First-principles data

| compound | space group | case | method | remark | result | experiment |
|---|---|---|---|---|---|---|
| NdCr4Al8 | I4/mmm | - | r2SCAN meta-GGA | 4f moments left out | max. atomic moment 2.97 Bohr magnetons; μ_0M_s 0.00 T; magnitude of the spin polarization at the Fermi level 0.00 %; E(lowest non-FM order) − E(FM) -407 meV per magnetic atom | - |
| SrNi2As4 | Fddd | - | r2SCAN meta-GGA | - | bulk modulus B0 80 GPa | - |
| La2Os | Pnma | - | r2SCAN meta-GGA | - | net magnetic moment μ 0.00 μB per atom | - |
| Sc3P2 | Pnma | - | GGA-PBEsol | - | volume per atom 18.4 A^3/atom | - |
| NbCoAs | Pnma | - | r2SCAN meta-GGA | - | bulk modulus B0 213 GPa | - |
| Na3FeO3 | Cc | - | derived from the RPA on the spins' coupling (on r²SCAN+U's orbitals) | - | RPA energy of the ferromagnetic state relative to the most stable antiparallel order 121 meV per magnetic atom | - |
| In2AlSb3 | I-4m2 | - | r²SCAN+rVV10 | - | modulus of elasticity in shear 25 GPa; E 65 GPa | - |
| Mg2MnF6 | P-31m | - | r²SCAN+DMFT at 600 K | - | spectral weight on magnetic ions normalised to the total at the poorer edge of the DMFT energy gap, assigned 0 if there is no gap or a broad band sets it 88 % | - |
| half-Heusler MgPtSb | - | - | the relaxation of a second structure type (r²SCAN) | - | DFT bandgap change ΔEg on going to the PbFCl-type phase 0.00 eV; ΔV/V0 (original phase → PbFCl-type) -0.60 % | - |
| NaScTe2 | R-3m | (10-14)-oriented surface | r2SCAN meta-GGA | - | surface energy σ 0.31 J/m2 | - |
| Ba5Bi2O2 | P4/mmm | (1 1 0)-oriented surface | r²SCAN+rVV10 | - | surface energy σ 0.63 J/m2 | - |
| Sr2GaSn3 | P63/mmc | - | r2SCAN meta-GGA | - | net magnetic moment μ 0.00 μB per atom | - |
| FeCo7 | Fm-3m | - | r2SCAN meta-GGA | - | max. atomic moment 2.93 Bohr magnetons; μ_0M_s 2.06 T; magnitude of the spin polarization at the Fermi level 59 %; E(lowest non-FM order) − E(FM) 161 meV per magnetic atom | - |
| fluorite-type strontium fluoride | - | - | diffusion Monte Carlo on cohesion (with LDA's fixed nodes, against r²SCAN) | - | DMC correction to E_coh 0.01 eV atom⁻¹ | - |
| Nd2MoTe4O14 | P-1 | - | r²SCAN+rVV10 | - | volume per atom 15.6 A^3/atom | volume 15.83 Å³/atom (293 K, diffraction) |
| Ti2Mn3Ge | P63/mmc | (21-30)-oriented surface | r2SCAN meta-GGA | - | surface energy σ 1.83 J/m2 | - |
| BaCd2O3 | Pmmn | - | r²SCAN+rVV10 | - | volume per atom 15.8 A^3/atom | - |
| Mn2Fe7 | P-3m1 | (11-20)-oriented surface | r2SCAN meta-GGA | - | work function Φ 4.55 eV | - |
| LaPtP | P63/mmc | - | r2SCAN meta-GGA | - | formation energy -1.55 eV atom⁻¹ | - |
| HgBeSe2 | I-42d | - | AFQMC on cohesion (against r²SCAN+rVV10) | - | cohesive energy correction ΔE_coh from AFQMC -0.15 eV atom⁻¹ | - |
| Cu3Au-type MnPt3 | - | - | r2SCAN meta-GGA | - | volume per atom 14.9 A^3/atom | volume 14.83 Å³/atom (diffraction) |
| Sr3Bi2O6 | I4/mmm | (1 1 0)-oriented surface | r2SCAN meta-GGA | - | ionisation energy 3.84 eV | - |
| CdAs2 (cadmium diarsenide) | I4122 | - | r2SCAN meta-GGA | - | bulk modulus B0 44 GPa | - |
| orthorhombic CaMoO3 | - | - | r²SCAN+U | - | volume per atom 12.0 A^3/atom | volume 11.84 Å³/atom (diffraction) |
| verneite (Na2Ca3Al2F14) | - | - | HSE06 hybrid DFT | - | calculated Eg (direct) 9.65 eV | - |
| SrCuP | P63/mmc | - | r2SCAN meta-GGA | - | density ρ 4.88 g/cc; energy above the lowest-energy combination of other phases -127 meV atom⁻¹; cohesion energy 3.99 eV atom⁻¹; D(EF) 0.05 per eV per atom | - |
| Lu3Y | P63/mmc | - | r2SCAN meta-GGA | - | max. atomic moment 0.39 Bohr magnetons; μ_0M_s 0.23 T; magnitude of the spin polarization at the Fermi level 7 %; E(lowest non-FM order) − E(FM) 10 meV per magnetic atom | - |
| chalcopyrite ZnSnP2 | I-42d | (211) surface | r2SCAN meta-GGA | - | surface energy σ 0.85 J/m2 | - |
| Eu2OsH6 | Fm-3m | - | r2SCAN meta-GGA | - | density ρ 7.87 g/cc; energy above the lowest-energy combination of other phases -209 meV atom⁻¹; cohesion energy 3.61 eV atom⁻¹ | - |
| Ni4Au2Si7 | C2/m | (1 1 -1)-oriented surface, ISPIN = 1 | r2SCAN meta-GGA | - | surface energy σ 1.46 J/m2 | - |
| Ti2VPd | Fm-3m | double counting: fixed, bands: r2scan, kelvin: 600 | r²SCAN+DMFT at 600 K with a fixed double counting, paramagnetic | - | charge gap of the paramagnetic DMFT solution 0.0 eV; DMFT local moment m_loc on long timescales 1.05 Bohr magnetons; equal-time local moment from DMFT 2.111 Bohr magnetons | - |
| Ca2Al2O5 | Ima2 | - | r2SCAN meta-GGA | - | density ρ 3.50 g/cc; energy above the lowest-energy combination of other phases -1 meV atom⁻¹; cohesion energy 6.15 eV atom⁻¹ | density 3480 kg/m³ (orthorhombic, prepared at 2500 MPa, X-ray density) |